Simulation summary

As measured, MnTiO3 (R-3) has a volume of 10.89 Å³/atom (diffraction). pyrophanite (manganese(II) titanate) was studied in PET-OMat-S (machine-learned potential), where its mean atomic volume equals 11.3 A^3/atom.
In experiments on unstrained Cu2SnS3 (Cc), the volume is 20.06 Å³/atom (293 K, diffraction). Cu2SnS3 [Cc] (-2% biaxial strain in the (001) plane) was studied in PW91, where its mean atomic volume equals 20.3 A^3/atom.